First-principles data

1. Sc$_{2}$Al$_{5}$BN$_{8}$ [No. 156]: MACE-MPA-0 (machine-learned potential) lowest optical phonon at the zone centre (negative if imaginary) -57.57 cm⁻¹
2. TiMoN$_{2}$ [No. 174]: PET-OMat-S (machine-learned potential) bulk modulus 284 GPa
3. K$_{2}$BiNbO$_{6}$ [No. 225]: MACE-MPA-0 (machine-learned potential) formation energy -1.9 eV per atom
4. HfSe2, sheet: HSEsol calculated smallest direct gap 2.230 eV
5. In2GaN3 [I-4m2]: DFT-PBEsol bulk modulus 148 GPa
6. ZnGa$_{2}$S$_{4}$ [No. 227]: DFT-PBEsol hole mass (harmonic mean over directions) 0.670 m_e
7. CdAsTe3 [C2/m]: optB88-vdW volume 34 Å³ per atom
8. KCdSb [No. 129]: PET-MAD-S 1.6 (machine-learned potential) lowest optical phonon at the zone centre (negative if imaginary) 49.60 cm⁻¹
9. Sr$_{2}$AlNbO$_{6}$ [No. 123], +1.5% uniaxial strain parallel to [100]: DFT (r2SCAN) (remark: doubtful) mean electron effective mass 0.44 electron masses
10. FeNiB [No. 46], -2.4% uniaxial strain parallel to [010]: DFT (LDA) density of states within about 0.2 eV of the Fermi level 0.785 states/eV per atom, spin polarisation near the Fermi level -39.35 %, largest spin moment on one atom 1.992 μB
11. Li$_{2}$AuSb [No. 216]: DFT (r2SCAN) volume 18 Å³ per atom [expt.: volume = 16.71 Å³/atom (diffraction)]
12. NbWS2Te2, sheet: DFT (LDA) (remark: doubtful: it includes the strain energy of another functional's geometry) formation energy -0.6 eV per atom